Calculated properties

- GaGeSe (R-3m), at 600 K: r2SCAN+rVV10 phonon thermal conductivity (κ_ph) 6.5 W/mK, monoisotopic lattice thermal conductivity 6.6 W/mK, phonon thermal conductivity for a grain size of 100 nm 4.1 W/mK, lattice thermal diffusivity α_L 3.8 mm²/s, isochoric volumetric heat capacity 1.69 MJ/(m³ K), anharmonic linewidth/frequency (heat-capacity-weighted, %) 1.5
- Ba3Ta2S8 (P2/m): r2SCAN + spin-orbit coupling (remark: The undoped crystal's own electrons and holes change the coefficient by 10 μV/K or more up to 10¹⁸ per cm³ at 900 K, and the second set's often at heavier doping and lower temperature too. Those values hang on the gap, and on giving electrons and holes the same relaxation time. r2SCAN usually makes a gap too narrow. HSE06 gives these bands a gap of 1.36 eV) electrical conductivity per relaxation time σ/τ of the undoped material in its most conductive direction at 600 K 0.00069 ×10¹⁸ per Ω m s, electrical conductivity per relaxation time σ/τ of the undoped material in its most conductive direction at 900 K 0.025 ×10¹⁸ per Ω m s, undoped σ/τ along the second-best conducting axis at 600 K 0.00041 ×10¹⁸ per Ω m s, undoped σ/τ along the second-best conducting axis at 900 K 0.013 ×10¹⁸ per Ω m s, undoped σ/τ along the least conducting axis at 600 K 0.00032 ×10¹⁸ per Ω m s, undoped σ/τ along the least conducting axis at 900 K 0.010 ×10¹⁸ per Ω m s
- LuYO4 (#8), absolute temperature 600 K: r²SCAN 3rd-order/2nd-order force ratio in percent for thermal displacements with classical statistics 25, percentage contribution of four-phonon processes to the scattering of heat-carrying phonons 6, wave-like tunneling share of κ_L in percent 4
- C4H12CaO10 (#2), valence-band holes: HSE06 + spin-orbit coupling (remark: The holes are so heavy that they may hop rather than move in bands, which the calculation assumes) Seebeck coefficient α for a doping density of 1e+18/cm³ at 600 K 738 uV/K, Seebeck coefficient α for a doping density of 1e+19/cm³ at 600 K 539 uV/K, Seebeck coefficient α for a doping density of 1e+20/cm³ at 600 K 340 uV/K, Seebeck coefficient α for a doping density of 1e+21/cm³ at 600 K 137 uV/K
- Zr2CaBaO6 (#44), valence-band holes: HSE06 + spin-orbit coupling Seebeck coefficient α for a doping density of 1e+18/cm³ at 600 K 797 uV/K, Seebeck coefficient α for a doping density of 1e+19/cm³ at 600 K 599 uV/K, Seebeck coefficient α for a doping density of 1e+20/cm³ at 600 K 401 uV/K, Seebeck coefficient α for a doping density of 1e+21/cm³ at 600 K 209 uV/K
- NbLiF6 (#148), free carriers (electrons): HSE06 + spin-orbit coupling (remark: The electrons are so heavy that they may hop rather than move in bands, which the calculation assumes) Seebeck coefficient α for a doping density of 1e+18/cm³ at 900 K -915 uV/K, Seebeck coefficient α for a doping density of 1e+19/cm³ at 900 K -716 uV/K, Seebeck coefficient α for a doping density of 1e+20/cm³ at 900 K -518 uV/K, Seebeck coefficient α for a doping density of 1e+21/cm³ at 900 K -318 uV/K
- TaNd3O7 (#20), absolute temperature 300 K: r²SCAN κ_L along a in a single 100 nm grain 1.6 W/mK, κ_L along b in a single 100 nm grain 1.9 W/mK, c-axis lattice thermal conductivity of a single 100 nm grain 2.9 W/mK
- vacancy-ordered double perovskite Rb2TeBr6 (Fm-3m), holes: HSE06 + spin-orbit coupling Seebeck coefficient α for a doping density of 1e+18/cm³ at 600 K 731 uV/K, Seebeck coefficient α for a doping density of 1e+19/cm³ at 600 K 532 uV/K, Seebeck coefficient α for a doping density of 1e+20/cm³ at 600 K 333 uV/K, Seebeck coefficient α for a doping density of 1e+21/cm³ at 600 K 128 uV/K
- Zn2Sr3P4 (#12), valence-band holes: HSE06 + spin-orbit coupling maximum PF/τ at 300 K 5.3 ×10¹⁰ W/(m K² s), maximum PF/τ at 600 K 12 ×10¹⁰ W/(m K² s), maximum PF/τ at 900 K 18 ×10¹⁰ W/(m K² s)
- trirutile Al2TeO6: r²SCAN vibrational Helmholtz free energy at 50 K 89 meV atom⁻¹, vibrational Helmholtz free energy at 100 K 88 meV atom⁻¹, vibrational Helmholtz free energy at 200 K 84 meV atom⁻¹, vibrational Helmholtz free energy at 298 K 75 meV atom⁻¹, vibrational Helmholtz free energy at 600 K 14 meV atom⁻¹, vibrational Helmholtz free energy at 1000 K -119 meV atom⁻¹
- NbIr (P4/mmm): r²SCAN differential Raman cross section per unit volume of the strongest line 0 ×10⁻⁹ per cm per sr, Raman scattering efficiency dS/dΩ summed over all modes 0 ×10⁻⁹ per cm per sr
- TaGdNaKO5 (#129): r²SCAN atomic volume 14.7 Å^3/atom
- MoO3 (#129), free carriers (electrons): HSE06 + spin-orbit coupling Seebeck coefficient α for a doping density of 1e+18/cm³ at 900 K -409 uV/K, Seebeck coefficient α for a doping density of 1e+19/cm³ at 900 K -386 uV/K, Seebeck coefficient α for a doping density of 1e+20/cm³ at 900 K -196 uV/K, Seebeck coefficient α for a doping density of 1e+21/cm³ at 900 K -40 uV/K
- SrAl4Sb2O12 (I4/m): r²SCAN highest LO frequency of the IR-active modes 860 cm^-1
- normal spinel Ga2MnO4, absolute temperature 600 K: r2SCAN+U 50% thermal conductivity accumulation frequency at 100 nm grain size 87 cm^-1, 90% thermal conductivity accumulation frequency at 100 nm grain size 263 cm^-1
- SnP2S6 (#146): r²SCAN (remark: signs depend on the cell's orientation) NLO coefficient d22 25.4 pm/V, NLO coefficient d33 -15.1 pm/V, NLO coefficient d11 1.48 pm/V, NLO coefficient d31 0.71 pm/V
- CuMgLaP2 (#156): r2SCAN + spin-orbit coupling (remark: The undoped crystal's own electrons and holes change the coefficient by 10 μV/K or more up to 10¹⁸ per cm³ at 600 K and up to 10¹⁹ at 900 K, and the second set's often at heavier doping and lower temperature too. Those values hang on the gap, and on giving electrons and holes the same relaxation time. r2SCAN usually makes a gap too narrow. HSE06 gives these bands a gap of 1.03 eV) a-axis Seebeck coefficient α_a (undoped, T = 600 K) 4 uV/K, a-axis Seebeck coefficient α_a (undoped, T = 900 K) -29 uV/K, undoped c-axis Seebeck coefficient at 600 K -49 uV/K, undoped c-axis Seebeck coefficient at 900 K 38 uV/K
- Li2Na2B2O5 (#63): r²SCAN (remark: without LO-TO splitting) highest Γ-point phonon frequency 1384 cm^-1
- Co2O(PO4) (I41/amd): r2SCAN+U average phonon wavenumber 433 cm^-1, Debye temperature θ_D from the average phonon frequency 831 K, maximum phonon gap 342 cm^-1, zero-point energy (ZPE) 80.6 meV atom⁻¹, mass-specific isochoric heat capacity at 298 K 0.613 J/(g K)
- AlGaN2 (#26): r²SCAN (remark: without LO-TO splitting) highest Γ-point phonon frequency 732 cm^-1
- AuBaGe3 (#107): PBEsol + spin-orbit coupling relative increase in electrical resistivity with temperature at 300 K 0.35 % per K, volume resistivity at 77 K 3.3 micro-ohm cm, 8 nm wire resistivity at 300 K along the best of three axes 28 micro-ohm cm, 300 K current-weighted mean free path of conduction electrons 11 nm, τ_Drude (300 K) 11 fs, electronic contribution to the thermal conductivity at 300 K (Wiedemann–Franz law) 39 W/mK
- TaCuBa2O6 (#225): r2SCAN and HSE06 ν of the strongest IR band 247 cm^-1, intensity of the strongest IR band 6726 km/mol, ΣI_IR 16614 km/mol, highest LO frequency of the IR-active modes 655 cm^-1
- GeSb2Te4 (#160): r2SCAN+rVV10 average phonon wavenumber 93 cm^-1, Debye temperature θ_D from the average phonon frequency 179 K, maximum phonon gap 0 cm^-1, zero-point energy (ZPE) 17.3 meV atom⁻¹, mass-specific isochoric heat capacity at 298 K 0.207 J/(g K); vs experimental value: GeSb2Te4 (trigonal layered septuple-layer structure with Ge/Sb site disorder, R-3m): Debye temperature 164 K (single crystal, calorimetric, low-temperature heat capacity fit)
- La2Zr2O5S2 (I4/mmm), electrons: r2SCAN + spin-orbit coupling Seebeck coefficient α for a doping density of 1e+18/cm³ at 600 K -554 uV/K, Seebeck coefficient α for a doping density of 1e+19/cm³ at 600 K -356 uV/K, Seebeck coefficient α for a doping density of 1e+20/cm³ at 600 K -162 uV/K, Seebeck coefficient α for a doping density of 1e+21/cm³ at 600 K -66 uV/K
- TiAg2TeO6 (#146): r2SCAN + spin-orbit coupling (remark: The undoped crystal's own electrons and holes change the coefficient by 10 μV/K or more up to 10¹⁸ per cm³ at 900 K, and the second set's often at heavier doping and lower temperature too. Those values hang on the gap, and on giving electrons and holes the same relaxation time. r2SCAN usually makes a gap too narrow. HSE06 gives these bands a gap of 2.41 eV) 900 K intrinsic carrier concentration 1.5e+17 cm^-3
- ScLiCs2I6 (#164), valence-band holes: HSE06 + spin-orbit coupling maximum PF/τ at 300 K 11 ×10¹⁰ W/(m K² s), maximum PF/τ at 600 K 25 ×10¹⁰ W/(m K² s), maximum PF/τ at 900 K 33 ×10¹⁰ W/(m K² s)
- PtLi2O3 (#12): r²SCAN mean force-constant self-term for Li 44 N/m, mean force-constant self-term for Pt 702 N/m, mean force-constant self-term for O 215 N/m
- CaBa2O3 (#164): r²SCAN mean force-constant self-term for Ba 99 N/m, mean force-constant self-term for Ca 91 N/m, mean force-constant self-term for O 69 N/m
- B2 AuMg: r²SCAN relative increase in electrical resistivity with temperature at 300 K 0.34 % per K, volume resistivity at 77 K 1.3 micro-ohm cm, 8 nm wire resistivity at 300 K along the best of three axes 15 micro-ohm cm, 300 K current-weighted mean free path of conduction electrons 16 nm, τ_Drude (300 K) 10 fs, electronic contribution to the thermal conductivity at 300 K (Wiedemann–Franz law) 130 W/mK
- RbY2CuS4 (Cmcm), at 300 K: r²SCAN median mean free path of heat carriers 38 nm, median velocity of the phonons responsible for heat conduction 2.5 km/s, median lifetime of heat-carrying phonons 14 ps
- SnBaTe2 (#14), absolute temperature 300 K: r2SCAN+rVV10 median mean free path of heat carriers 5.8 nm, median velocity of the phonons responsible for heat conduction 1.2 km/s, median lifetime of heat-carrying phonons 5.9 ps
- Ga3CuP2Se2 (#115), absolute temperature 300 K: r²SCAN κ_L along a in a single 100 nm grain 5.9 W/mK, κ_L along b in a single 100 nm grain 5.9 W/mK, c-axis lattice thermal conductivity of a single 100 nm grain 2.3 W/mK